DFT results

Calculations on Na2In2O3Se (Imm2) with MACE-MPA-0 (machine-learned potential) yield a bulk modulus of 53 GPa.
With revPBE, we obtain for cubic CoO (Fm-3m) (on the lattice of FeO) a calculated band gap of 0.0 eV.
Calculations on L10 AuCu (P4/mmm) with EAM (force field) yield an elastic constant C44 of 60.36 GPa, a Poisson's ratio (Hill average) of 0.375, a longitudinal speed of sound in a polycrystal of 3.349 km/s, a transverse speed of sound in a polycrystal of 1.495 km/s and an elastic Debye temperature of 206.3 K.
With DFT-PBEsol, we obtain for ZnMn4O8 (R-3m) a volume of 10 Å³/atom.
Experiment gives unstrained ZnTe (zinc blende, F-43m) a highest zone-centre phonon of 177 cm⁻¹ (single crystal, 300 K, off-resonance Raman). Calculations on cubic ZnTe (+3.6% biaxial strain in the (001) plane, other dimensions held) with DFT-PBE (remark: without LO-TO splitting) yield a highest zone-center phonon frequency of 149 cm-1.
Calculations on PdCuIn4 (I422) with PET-OMat-S (machine-learned potential) yield a lowest optical phonon at the zone centre (negative if imaginary) of 62.80 cm⁻¹.
With revPBE, we obtain for half-Heusler YNiBi a volume of 23 Å³/atom.
With DFT-PBEsol, we obtain for an atomically thin sheet of Bi5SbSeTe8 (+1.5% uniaxial strain along a shortest lattice vector, other dimensions held) an ionization energy of 5.3 eV.
Calculations on Cd3PAs (P-6m2) with optB88-vdW yield a volume of 27 Å³/atom.
Calculations on TaTiN2 (P-6) (+0.75% biaxial strain in the (0001) plane) with DFT-PBEsol yield a strain normal to the (0001) plane of -0.322 %.
Calculations on BaB6 (Pm-3m) (-1.5% biaxial strain in the (111) plane) with AM05 (remark: without LO-TO splitting) yield a highest zone-center phonon frequency of 1175 cm-1.
With DFT-PBE, we obtain for Fe2CoPt (Amm2) a lattice constant a of 7.238 Å, a lattice constant b of 3.778 Å, a lattice constant c of 11.20 Å, a density of 11.90 g/cm³, a mean distance to the nearest neighbour of 2.543 Å and a shortest distance from Co to its first shell of neighbours of 2.492 Å.